Computed values

## Cd3S2Se in I-4m2
r2SCAN+D3(BJ) results
remark: doubtful: it includes the strain energy of another functional's geometry
enthalpy of formation: -0.8 eV atom⁻¹

## Mg2Cd in Fm-3m
r²SCAN results
enthalpy of formation: 0.0 eV atom⁻¹

## hafnium titanate in P2_1/m
PBE results
enthalpy of formation: -3.2 eV atom⁻¹
experiment: HfTiO4 (orthorhombic alpha-PbO2 type, disordered, Pbcn): formation enthalpy -2034 kJ/mol (powder, 298 K, oxide-melt solution calorimetry with tabulated oxide enthalpies)

## Cr4ZrMo3N8 in Cm
PBEsol results
enthalpy of formation: -0.7 eV atom⁻¹

## TiNbAl2 in R-3m
PET-OMat-S (machine-learned potential) results
enthalpy of formation: -0.2 eV atom⁻¹

## rock-salt yttrium monoselenide in Fm-3m
LDA results
enthalpy of formation: -1.9 eV atom⁻¹

## SbTe in Fm-3m
r²SCAN results
remark: doubtful: it includes the strain energy of another functional's geometry
enthalpy of formation: 0.0 eV atom⁻¹

## CoMnP in P-62m, initial space group Amm2
PBEsol results
enthalpy of formation: -0.7 eV atom⁻¹

## LaLuSc2O6 in R3
PBE results
remark: doubtful: it includes the strain energy of another functional's geometry
enthalpy of formation: -3.4 eV atom⁻¹

## CdZnO2 in Pmc21, P1 order with 67% unlike pairs
PBEsol results
enthalpy of formation: -1.2 eV atom⁻¹

## Sn4S7Se in Pm
SevenNet-l3i5+D3(BJ) (machine-learned potential) results
enthalpy of formation: -0.5 eV atom⁻¹

## PtNiSi in F-43m
revPBE results
enthalpy of formation: -0.2 eV atom⁻¹

## HgZnNCl in P3m1
PET-OMat-S+D3(BJ) (machine-learned potential) results
enthalpy of formation: 0.1 eV atom⁻¹

## CdZnV2S7 in C2
PBE results
remark: doubtful: it includes the strain energy of another functional's geometry
enthalpy of formation: -0.5 eV atom⁻¹

## AlB3N2As2 in Pmm2
SevenNet-0 (machine-learned potential) results
remark: doubtful: it includes the strain energy of another functional's geometry
enthalpy of formation: 0.0 eV atom⁻¹

## Sr2ZrPbO6 in P4mm
PBEsol results
enthalpy of formation: -2.5 eV atom⁻¹

## Y6ScInN8 in R-3m
LAK results
enthalpy of formation: -1.7 eV atom⁻¹

## InGa3N4 in Amm2
PBE results
enthalpy of formation: -0.2 eV atom⁻¹

## Ni2AsI in R3m
PBEsol results
enthalpy of formation: 0.1 eV atom⁻¹

## ZrSi5C5Sn in Cm
PBE results
enthalpy of formation: 0.1 eV atom⁻¹

## MnFe2Ru2Ni7 in Pmmm
PBE results
enthalpy of formation: 0.0 eV atom⁻¹

## Zn4GeSiO8 in I-4
PBE results
enthalpy of formation: -1.8 eV atom⁻¹

## β-germanium nitride in P6_3/m
revPBE results
enthalpy of formation: 0.1 eV atom⁻¹
experiment: Ge3N4 (phase not stated): formation enthalpy -15.7 kcal/mol (298 K)

## Al4N2AsSb in P-42m
r²SCAN results
enthalpy of formation: -0.6 eV atom⁻¹